DFT results

YZn₂Ge (P4/mmm) was studied in r2SCAN, where its N(E) within ~0.2 eV of E_F equals 0.264 states/eV per atom and its mean Fermi velocity ⟨v_F⟩ equals 9.694 10⁵ m/s.

Within PET-MAD-S 1.6+D3(BJ) (machine-learned potential), BeZnTe₂ (I-42d) is found to have a Hill-averaged shear modulus G_H of 31.34 GPa, a Hill-averaged Young's modulus of 78.46 GPa, a C11 of 80.65 GPa, a C12 of 39.81 GPa, a C13 of 38.71 GPa and a C33 of 78.70 GPa.

Within PBEsol, ZrSc (Pbcm) (2:2 superlattice) is found to have an average volume per atom of 22.9 Å³ per atom.

PdTe2 (Pnnm) was studied in LAK, where its calculated band gap equals 0.00 eV. Measurements on PdTe2 (P-3m1) find a band gap of 0 eV (a metal, no gap).

bcc elemental tantalum (uniaxial strain ε = +2.4% along [111]) was studied in AM05+SOC, where its calculated band gap equals 0.00 eV. Experimentally, unstrained Ta (Im-3m) has a band gap of 0 eV (a metal, no gap).

In2GaN2As (P3m1) (+3% shear strain between [1-100] and [11-20]) was studied in TASK, where its N(E) within ~0.2 eV of E_F equals 0.060 states/eV per atom.

Within SOGGA, tetragonal yttrium dicarbide (I4/mmm) ((001) in-plane biaxial strain of +2%) is found to have a N(E) within ~0.2 eV of E_F of 0.253 states/eV per atom, a mean Fermi velocity ⟨v_F⟩ of 9.432 10⁵ m/s, an energy difference ΔE with respect to the unstrained lattice of 8.640 meV/atom and a mean in-plane normal stress in the tension-positive convention of 5.087 GPa.

Within r2SCAN, 2H delafossite copper(I) aluminate ((11-20) in-plane biaxial strain of -1%) is found to have an ε_zz (z normal to the (11-20) plane) of 0.557 %.

elpasolite caesium lithium yttrium chloride (Fm-3m) was studied in LDA, where its average volume per atom equals 26.0 Å³ per atom. Experiment gives it a volume of 28.82 Å³/atom (diffraction).

Within HSE12s, TaTi3Mo4 (Pmmm) is found to have a N(E) within ~0.2 eV of E_F of 1.281 states/eV per atom.

Within PET-MAD-S 1.6 (machine-learned potential), Cs₂CaMgP₂ (P-4m2) is found to have a bulk modulus B of 24 GPa.

Within HISS, W₂SiC (Imm2) is found to have a lowest zone-center optical phonon frequency (negative if imaginary) of 159.7 cm⁻¹.